First-principles data

formula & space group & system & functional & result & experiment \\
\hline
Sc6SnBi2Te3 & C2/m & - & r²SCAN+rVV10 & number of 3d electrons per scandium atom in filled states 1.9; occupied Sc 3d band centre relative to EF -2.61 eV; number of 5s electrons per tin atom in filled states 1.5; occupied Sn 5s band centre relative to EF -7.76 eV; number of 5p electrons per tin atom in filled states 3.4; occupied Sn 5p band centre relative to EF -2.12 eV & - \\
Zn10Rh18NiB8 & P4/mbm & - & DFT-r2SCAN & average net Bader charge per Ni atom 0.17 e; average net Bader charge per Rh atom -0.37 e; average net Bader charge per Zn atom 0.55 e; average net Bader charge per B atom 0.11 e & - \\
FeW3(PO4)6 & P1 & - & DFT-HSE06 & calculated direct band gap 1.52 eV & - \\
CaEu(CN2)Br2 & Cm & - & DFT-r2SCAN & electric field gradient Vzz at Ca 1.35 ×10²¹ V/m²; ηQ(Ca) 0.87; magnitude of CQ(Ca) 1.34 MHz; frequency of the uppermost Ca NQR line 0.263 MHz; electric field gradient Vzz at Eu -3.51 ×10²¹ V/m²; ηQ(Eu) 0.96 & - \\
Ga2Pt3Pd3 & Pmmm & - & DFT-r2SCAN & shortest Pd–Ga bond length 2.74 Å; nearest-neighbour Pd–Pd distance 2.75 Å; shortest Pd–Pt bond length 2.75 Å; shortest Pt–Ga bond length 2.75 Å & - \\
BaRuRhP2 & I-4m2 & - & DFT-r2SCAN & L* value 71; redness (a*) 1; colour coordinate b* 5; CIE 1976 a,b chroma 5 & - \\
Cs2MgV3F12 & C2/m & - & r²SCAN+U & shortest V–F bond length 1.92 Å; shortest Mg–F bond length 1.97 Å; shortest Cs–F bond length 3.14 Å & - \\
AlF3 & Cmmm & - & DFT-r2SCAN & hydrostatic pressure coefficient of the energy gap 59.3 meV/GPa; calculated hydrostatic deformation potential of the gap (dE_g/dlnV) -4.67 eV; hydrostatic bulk modulus 78.7 GPa & AlF3 (R-3c): bulk modulus 53.06 GPa (powder, 295 K, diamond-anvil X-ray diffraction) \\
AgLuP2S6 & P-31c & - & r²SCAN+rVV10 & shortest P–S bond length 2.03 Å; shortest Lu–S bond length 2.69 Å; shortest Ag–S bond length 2.79 Å & - \\
Zn4MgCa & F-43m & - & DFT-r2SCAN & number of 3d electrons per zinc atom in filled states 10; occupied Zn 3d band centre relative to EF -7.67 eV & - \\
ZnPd2Mn & I4/mmm & - & DFT-r2SCAN & electronic DOS at the Fermi energy 0.15 per eV per atom & - \\
W6BaO18 & C2/m & - & r²SCAN+U & mean Bader atomic volume of barium 23.1 Å3; mean Bader atomic volume of tungsten 8.8 Å3; mean Bader atomic volume of oxygen 14.0 Å3 & - \\
IrRhTi2Sb2 & Pm & - & DFT-r2SCAN & mean Bader atomic volume of titanium 10.9 Å3; mean Bader atomic volume of rhodium 21.7 Å3; mean Bader atomic volume of iridium 24.6 Å3; mean Bader atomic volume of antimony 23.3 Å3 & - \\
ZnPd6Sb2 & P-62m & 121Sb nuclear gamma resonance (NGR) spectrum & DFT-r2SCAN & δ(Sb) relative to InSb 1.21 mm/s; eQV_zz(Sb) -6.49 mm/s; electric field gradient Vzz at Sb 14.8 ×10²¹ V/m²; ηQ(Sb) 0.00 & - \\
UCaK4Si4O14 & P-4n2 & - & DFT-r2SCAN & hole effective mass mh* in the (001) plane 14 m₀; effective mass of holes in the c direction 48 m₀ & - \\
Li2BaMgP2O8 & P-3 & - & DFT-r2SCAN & DOS effective mass md* of the conduction band 0.50 m₀; effective conduction band density of states (300 K) 8.7e+18 cm^-3; gap to the next-higher conduction band 1.28 eV; effective mass (holes) 4.5 m₀; hole DOS mass mdh 9.3 m₀; effective density of states in the valence band at 300 K 7.1e+20 cm^-3 & - \\
Al4Co5Mn & P4/mmm & - & DFT-r2SCAN & average net Bader charge per Mn atom 0.48 e; average net Bader charge per Co atom -1.70 e; average net Bader charge per Al atom 2.00 e & - \\
La3CuAl2O9 & P-3m1 & - & DFT-r2SCAN & mean Bader atomic volume of lanthanum 16.9 Å3; mean Bader atomic volume of copper 6.9 Å3; mean Bader atomic volume of aluminum 3.0 Å3; mean Bader atomic volume of oxygen 11.4 Å3 & - \\
SnSbTe3 & P21/m & - & r²SCAN+rVV10 & electric field gradient Vzz at Sn -0.35 ×10²¹ V/m²; ηQ(Sn) 0.82; electric field gradient Vzz at Sb -1.64 ×10²¹ V/m²; ηQ(Sb) 0.03; magnitude of CQ(Sb) 21.5 MHz; frequency of the uppermost Sb NQR line 6.45 MHz & - \\
AuAg5Te4 & C2/m & - & r²SCAN+rVV10 & L* value 69; redness (a*) 0.00; colour coordinate b* -2; CIE 1976 a,b chroma 2 & - \\
USc3Na3Te8 & R-3m & - & r²SCAN+rVV10 & electric field gradient Vzz at Na -0.087 ×10²¹ V/m²; ηQ(Na) 0.24; magnitude of CQ(Na) 0.218 MHz; frequency of the uppermost Na NQR line 0.110 MHz; electric field gradient Vzz at Sc -0.52 ×10²¹ V/m²; ηQ(Sc) 0.23 & - \\
KGdO2 & R-3m & - & r²SCAN shifted to the HSE06 gap & refractive index extrapolated to infinite wavelength 1.84; clamped-ion dielectric permittivity ε(∞) 3.39; optical constant n at 589 nm 1.87; birefringence in the long-wavelength limit 0.083; optical birefringence at 589 nm 0.090; V-number 39 & - \\
Mg8Pt2Cu & Immm & - & DFT-r2SCAN & free-carrier plasma frequency 5.60 eV; √⟨v_F²⟩ 8.18 ×10⁵ m/s; interconnect figure of merit ρλ 13.5 ×10⁻¹⁶ Ω m²; lowest free-carrier plasma energy 4.58 eV; max. plasma freq. 6.33 eV; best-axis ρλ 11.3 ×10⁻¹⁶ Ω m² & - \\
Bi3Sc6As2Te & C2/m & - & DFT-r2SCAN & mean Bader atomic volume of scandium 12.2 Å3; mean Bader atomic volume of bismuth 39.2 Å3; mean Bader atomic volume of arsenic 33.1 Å3; mean Bader atomic volume of tellurium 37.2 Å3 & - \\